DFT results

Experimentally, Re7B3 (P63mc) has a = 7.504 Å (hexagonal). According to r2SCAN meta-GGA, Re7B3 (space group P63mc) has a unit-cell parameter a of 7.500 Å and a unit cell dimension c of 4.889 Å.
According to DFT-LDA, HfO2 (polar orthorhombic, No. 29) doped with La and W on 12.5% and 6.25% of the cation sites respectively (σ = 0, single SQS configuration, Hf26La4W2O64) (remark: not checked against measurements) has an a lattice parameter of 5.256 Å, a b-axis lattice constant of 5.057 Å and a c-axis length of 5.076 Å.
According to RPBE, Ca2N (space group R-3m) (remark: without dispersion, so weakly bound layers or chains may lie too far apart) has an a-axis length of the hexagonal cell of 3.649 Å and a c (hexagonal axes) of 19.514 Å.
At the r2SCAN+rVV10 level, the 180° domain wall on (010) in polar orthorhombic (Pca21) Hf0.857La0.071Ta0.071O2 (inverted tetragonal order, polar layers lined up across the wall, wall region of Pbca type, single disorder realization, 168 sites) shows an a_single-domain of 5.257 Å, a lattice constant b (of a single domain) of 5.063 Å and a unit-cell parameter c in the single-domain state of 5.082 Å.
At the r2SCAN meta-GGA level, Gd-doped layered hexagonal GaN (50% of cation sites, layers held flat) (σ = 0, single SQS configuration, Ga24Gd24N48) (remark: not checked against measurements) shows an a lattice parameter of 3.696 Å and a c-axis length of 4.984 Å.
At the DFT-LDA level, Ba-substituted perovskite SrTiO3 (1 Ba on Sr sites per 4 formula units) ((111) film at -2% biaxial strain, space group Pm, pseudocubic axes a ≤ b ≤ c) (remark: not checked against measurements; for one orientation of the dopants) shows a unit cell parameter a of 3.841 Å, a b-axis length of 3.847 Å, a cell length c of 3.847 Å, a V/f.u. of 56.81 Å3, a mean octahedron–anion–octahedron bond angle of 173.9 degrees and a largest departure of a unit-cell angle from 90° of 1.4 degrees.
At the r2SCAN+rVV10 level, polar orthorhombic ZrO2 (space group 29) with a cation-site Ti fraction of 6.25% ((001) film, -1% epitaxial strain, one Zr30Ti2O64 SQS supercell) (remark: not checked against measurements) shows an a lattice parameter of 5.212 Å, a b-axis lattice constant of 4.990 Å and a c-axis length of 5.098 Å.
Experiment gives CoSi2 (CaF2 structure, Fm-3m) at ambient pressure a = 5.356 Å (298 K). According to RPBE, CoSi2 (cobalt silicide) (space group Fm-3m) (fluorite-type structure, under a constant hydrostatic pressure of 4 GPa) has a unit-cell parameter a of 5.346 Å.
In the lab, KAu4Sn6 (Fddd) shows a = 8.709, b = 10.028, c = 24.157 Å (293 K, diffraction, on the paper's own axes). According to r2SCAN meta-GGA, intermetallic KAu4Sn6 (space group Fddd) (lattice constants ordered as a < b < c) has a unit-cell parameter a of 8.819 Å, a cell length b of 10.100 Å and a unit cell dimension c of 24.397 Å.
At the r2SCAN+rVV10 level, a 180° ferroelectric domain wall lying in the (10-10) plane of wurtzite Ga0.917In0.083N (zigzag-type IDB*, one random solid-solution snapshot, N = 216 sites) shows an a_single-domain of 3.206 Å and a unit-cell parameter c in the single-domain state of 5.219 Å.
At the r2SCAN meta-GGA level, strontium- and tin-codoped wurtzite GaN, with 8.33% and 8.33% of cation sites occupied, respectively (σ = 0, single SQS configuration, Ga40Sr4Sn4N48) (remark: not checked against measurements) shows an a lattice parameter of 3.276 Å and a c-axis length of 5.303 Å.
According to DFT (PBEsol), polar orthorhombic Hf0.5Zr0.5O2 (space group 29) with a cation-site Ti fraction of 6.25% ((111) film, -3% epitaxial strain, one Hf15Zr15Ti2O64 SQS supercell) (remark: not checked against measurements) has an a lattice parameter of 5.161 Å, a b-axis lattice constant of 4.964 Å and a c-axis length of 4.994 Å.
According to DFT (PBEsol), layered hexagonal (held flat) Al0.67Sc0.33N with Be on 2.08% of the cation sites and O on 2.08% of the anion sites (stress-free, one quasi-random Al31Sc16BeN47O cell) (remark: not checked against measurements) has an a lattice parameter of 3.429 Å and a c-axis length of 4.273 Å.
At the r2SCAN meta-GGA level, zinc blende AlN co-doped with 8.33% Ca and 8.33% Ti on the cation sites (σ = 0, single SQS configuration, Al40Ca4Ti4N48) (remark: not checked against measurements) shows an a lattice parameter of 4.458 Å.
According to DFT-LDA, B-doped layered hexagonal Ga0.75Sc0.25N (12.5% of cation sites, layers held flat) (σ = 0, single SQS configuration, Ga30Sc12B6N48) (remark: not checked against measurements) has an a lattice parameter of 3.257 Å and a c-axis length of 4.732 Å.
At the RPBE level, BaPdAs (space group P-6m2) (remark: without dispersion, so weakly bound layers or chains may lie too far apart) shows a unit-cell parameter a of 4.434 Å and a unit cell dimension c of 4.856 Å.